{"compound": "body-centered tetragonal zinc(II) oxide", "system": "+2% uniaxial strain along [001], other dimensions held", "method": "SevenNet-l3i5 (machine-learned potential)", "remark": "without LO-TO splitting", "highest zone-center phonon frequency [cm-1]": 521, "lab value": "ZnO (P63mc): highest zone-centre phonon 552 cm⁻¹ (the silent B1 mode, at 10 K, by inelastic neutron scattering, on a single crystal)"}
{"compound": "ordered Sn₀.₅Ge₀.₅O₂", "space_group": "Cmmm", "system": "+1.6% uniaxial strain along [100]", "method": "PBE", "remark": "without LO-TO splitting", "highest zone-center phonon frequency [cm-1]": 733}
{"compound": "CaCl2-type calcium dibromide", "space_group": "Pnnm", "method": "PBE+D3(BJ)", "remark": "without LO-TO splitting", "highest zone-center phonon frequency [cm-1]": 213}
{"compound": "Ba3 Si2", "space_group": "P4₃2₁2", "method": "SevenNet-l3i5 (machine-learned potential)", "remark": "without LO-TO splitting", "highest zone-center phonon frequency [cm-1]": 301}
{"compound": "Si", "space_group": "Ia-3", "system": "-1.5% biaxial strain in the (001) plane", "method": "PBE", "remark": "without LO-TO splitting", "highest zone-center phonon frequency [cm-1]": 461, "lab value": "unstrained Si (Fd-3m): highest zone-centre phonon 520 cm⁻¹ (Raman scattering)"}
{"compound": "hexagonal-diamond germanium", "space_group": "P6₃/mmc", "system": "-2.4% biaxial strain in the (10-10) plane", "method": "Tersoff (force field)", "remark": "without LO-TO splitting", "highest zone-center phonon frequency [cm-1]": 351, "lab value": "unstrained Ge (4-layer polytype, P63/mmc): highest zone-centre phonon 299 cm⁻¹ (powder, Raman)"}
{"compound": "ordered Si₀.₅Ge₀.₅O₂", "space_group": "I4₁md", "method": "PET-MAD-S 1.6 (machine-learned potential)", "remark": "without LO-TO splitting", "highest zone-center phonon frequency [cm-1]": 897}
{"compound": "Ca1 P2 Pd2", "space_group": "I4/mmm", "system": "+3% biaxial strain in the (001) plane", "method": "r2SCAN", "remark": "without LO-TO splitting", "highest zone-center phonon frequency [cm-1]": 441}
{"compound": "tantalum disilicide (TaSi₂)", "space_group": "I4/mmm", "method": "PBE+SOC", "remark": "without LO-TO splitting", "highest zone-center phonon frequency [cm-1]": 338}
{"compound": "ordered Mg₀.₅Zn₀.₅O", "space_group": "I4̄2d", "system": "-0.5% biaxial strain in the (100) plane", "method": "PBEsol", "remark": "without LO-TO splitting", "highest zone-center phonon frequency [cm-1]": 548}
{"compound": "LiYF4", "space_group": "R-3m", "method": "PBE", "remark": "without LO-TO splitting", "highest zone-center phonon frequency [cm-1]": 451, "lab value": "LiYF4 (I41/a): highest zone-centre phonon 447 cm⁻¹ (Raman)"}
{"compound": "Al1 Ga1 Zn1", "space_group": "P4mm", "method": "PBEsol", "remark": "without LO-TO splitting", "highest zone-center phonon frequency [cm-1]": 256}
{"compound": "Cu1 Ni1 P1", "space_group": "P6̄2m", "method": "SevenNet-l3i5 (machine-learned potential)", "remark": "doubtful: it relaxed to a cell whose proportions differ from the given one's by over 8%; without LO-TO splitting", "highest zone-center phonon frequency [cm-1]": 344}
{"compound": "hcp Cd", "space_group": "P63/mmc", "system": "-3% biaxial strain in the (10-10) plane", "method": "PBEsol", "remark": "without LO-TO splitting", "highest zone-center phonon frequency [cm-1]": 115}
{"compound": "Ti₂AlC MAX phase", "space_group": "P6₃/mmc", "system": "at 12 GPa", "method": "PBE", "remark": "without LO-TO splitting", "highest zone-center phonon frequency [cm-1]": 686}
{"compound": "Al2 N1 P1", "space_group": "P3m1", "system": "+2.4% biaxial strain in the (10-10) plane, other dimensions held", "method": "PBEsol", "remark": "without LO-TO splitting", "highest zone-center phonon frequency [cm-1]": 603}